| formula | symmetry | expt. | functional | result |
|---|---|---|---|---|
| L21 SnFeRu₂ | - | volume = 14.91 Å³/atom (diffraction) | r²SCAN | volume 14.8 Å³ per atom |
| RhMg₂Ge | P6₃/mmc | - | r2SCAN+rVV10 | density 5.43 g/cm³; energy above competing phases -6 meV/atom; cohesive energy 3.89 eV/atom; states at Fermi level 0.25 per eV per atom |